Computed values

V8Zn intermetallic [#139], +0.5% uniaxial strain along [100] by BEEF-vdW (remark: doubtful: the average over energy may be far from the value at the Fermi level itself, and can even change the other way) → DOS within ~0.2 eV of E_F 1.269 states/eV per atom
α-NiS [P63/mmc], -2.25% biaxial strain in the (0001) plane, other dimensions held by r2SCAN meta-GGA → DOS within ~0.2 eV of E_F 0.611 states/eV per atom, mean in-plane stress (negative in compression) -8.451 GPa
Ni2Cu2Al3 [I4mm] by rev-vdW-DF2 → DOS within ~0.2 eV of E_F 0.334 states/eV per atom
Hf4BP3 [#221], at 3 GPa by MS1 → DOS within ~0.2 eV of E_F 0.335 states/eV per atom
InSc3N3Sb [#156] by rMS-RPBEl → DOS within ~0.2 eV of E_F 0.289 states/eV per atom
Hf6SnBi2 intermetallic [#189] by HISS → DOS within ~0.2 eV of E_F 0.274 states/eV per atom
hafnium zirconium palladium antimonide Hf3Zr3PdSb2 [#189], +1.5% biaxial strain in the (0001) plane by HSE06 hybrid DFT → DOS within ~0.2 eV of E_F 0.373 states/eV per atom
niobium zirconium cobalt silicide NbZrCoSi2 [#12] by GGA-PBEsol → DOS within ~0.2 eV of E_F 0.517 states/eV per atom
Co4Pt5In intermetallic [#123] by r2SCAN meta-GGA → DOS within ~0.2 eV of E_F 0.744 states/eV per atom, spin polarization P close to the Fermi level -61.41 %, largest atomic spin magnetic moment 2.198 Bohr magnetons
Ag4PdCu3 intermetallic [#12] by GGA-PBEsol → DOS within ~0.2 eV of E_F 0.278 states/eV per atom
RhNiAl intermetallic [#156] by HSE06 hybrid DFT → DOS within ~0.2 eV of E_F 0.366 states/eV per atom, spin polarization P close to the Fermi level 2.02 %, largest atomic spin magnetic moment 1.250 Bohr magnetons
RuCoAg2Al6 intermetallic [#156], -3.6% biaxial strain in the (10-10) plane, other dimensions held by DFT-LDA → DOS within ~0.2 eV of E_F 0.333 states/eV per atom
V5Mo3 intermetallic [#123], -1.2% uniaxial strain along [001] by optB86b-vdW → DOS within ~0.2 eV of E_F 1.014 states/eV per atom
Ti2Ir2Co2ZnGa [#115] by rVV10 → DOS within ~0.2 eV of E_F 0.397 states/eV per atom, spin polarization P close to the Fermi level 82.83 %, largest atomic spin magnetic moment 0.670 Bohr magnetons
hcp Ni [P63/mmc], +0.75% shear strain between [0001] and [1-100] by rMS-RPBEl → DOS within ~0.2 eV of E_F 1.200 states/eV per atom, Fermi velocity averaged over the Fermi surface 3.322 10⁵ m/s, spin polarization P close to the Fermi level -73.19 %, largest atomic spin magnetic moment 0.714 Bohr magnetons, energy relative to the unstrained structure 0.128 meV atom⁻¹, shear stress component 0.555 GPa [experimental value: unstrained Ni (Fm-3m): ordered moment = 0.6 μB (for Ni, reduced to saturation at 0 K)]
Mo3Al intermetallic [#225], on the lattice of Fe3Al by TM → DOS within ~0.2 eV of E_F 0.508 states/eV per atom, Fermi velocity averaged over the Fermi surface 6.383 10⁵ m/s
Zn2AuAl intermetallic [#123] by GGA-PBEsol (remark: doubtful) → DOS within ~0.2 eV of E_F 0.288 states/eV per atom, Fermi velocity averaged over the Fermi surface 10.91 10⁵ m/s
MoAu3 intermetallic [#166] by AM05 (remark: doubtful) → DOS within ~0.2 eV of E_F 0.664 states/eV per atom
Mo2Co3Al intermetallic [#65], at 4 GPa by r2SCAN meta-GGA → DOS within ~0.2 eV of E_F 0.680 states/eV per atom
Pt2Cu [Fd-3m] by SCAN+rVV10 → DOS within ~0.2 eV of E_F 0.406 states/eV per atom
PtCu6 [R-3], on the lattice of NiCu6 by PBEsol+SOC → DOS within ~0.2 eV of E_F 0.303 states/eV per atom
WV2Se4Te2 [#156], no spin by r2SCAN+D3(BJ) → DOS within ~0.2 eV of E_F 0.944 states/eV per atom
MnAu4In3 intermetallic [#139] by WC → DOS within ~0.2 eV of E_F 0.363 states/eV per atom, spin polarization P close to the Fermi level -24.80 %, largest atomic spin magnetic moment 3.926 Bohr magnetons
PtCu3 intermetallic [#129], +1.2% biaxial strain in the (001) plane by GGA-PBEsol → DOS within ~0.2 eV of E_F 0.516 states/eV per atom, mean in-plane stress (negative in compression) 1.107 GPa